crystal  space group  system  lab value  theory  result
tetragonal TlKTe$_{2}$  I4/mcm  I$_{\mathrm{Te}}$, site fraction 1/16  -  r2SCAN+D4  theoretical widest gap near the Fermi level 0.218 eV; theoretical gap between filled and empty levels 0.000 eV
chalcopyrite zinc silicon phosphide  I$\bar{4}$2d  Bi$_{\mathrm{Si}}$, site fraction 1/8  undoped ZnSiP2 (chalcopyrite, I-42d): band gap = 2.07 eV  DFT-HSE06  theoretical widest gap near the Fermi level 0.673 eV; theoretical gap between filled and empty levels 0.000 eV
Tl2SeBr6  I4/m  neutral Se-on-Br antisite (site 1 of 2), 36-atom cell  -  vdW-DF2  theoretical widest gap near the Fermi level 1.379 eV; theoretical gap between filled and empty levels 0.000 eV
high-pressure delta-vanadium pentoxide  -  -  V2O5 (Pmmn): optical gap = 2.31 eV (powder, diffuse reflectance)  evGW@r2SCAN  theoretical widest gap near the Fermi level 3.098 eV; theoretical gap between filled and empty levels 3.098 eV
monoclinic HfHg$_{3}$S$_{2}$Cl$_{6}$  P2$_{1}$/c  Te$_{\mathrm{Cl}}$ (site 2 of 3), site fraction 1/24  -  DFT-HSE06  theoretical widest gap near the Fermi level 1.525 eV; theoretical gap between filled and empty levels 1.401 eV; net spin moment of the cell 1 μB; largest spin moment on one atom 0.533 μB
orthorhombic Zn$_{5}$Mg$_{2}$Te$_{7}$  Imm2  V$_{\mathrm{Te}}$[0] (site 4 of 4), 28 atoms/cell  -  DFT (LDA)  theoretical widest gap near the Fermi level 1.411 eV; theoretical gap between filled and empty levels 1.411 eV
tetragonal AlInPAs  P$\bar{4}$m2  As$_{\mathrm{P}}$[0], 32 atoms/cell  -  DFT (LDA)  theoretical widest gap near the Fermi level 0.947 eV; theoretical gap between filled and empty levels 0.947 eV
double perovskite strontium aluminum tantalate  -  In$_{\mathrm{Sr}}$, 12.5% In substitution  -  MS1  theoretical widest gap near the Fermi level 2.056 eV; theoretical gap between filled and empty levels 0.491 eV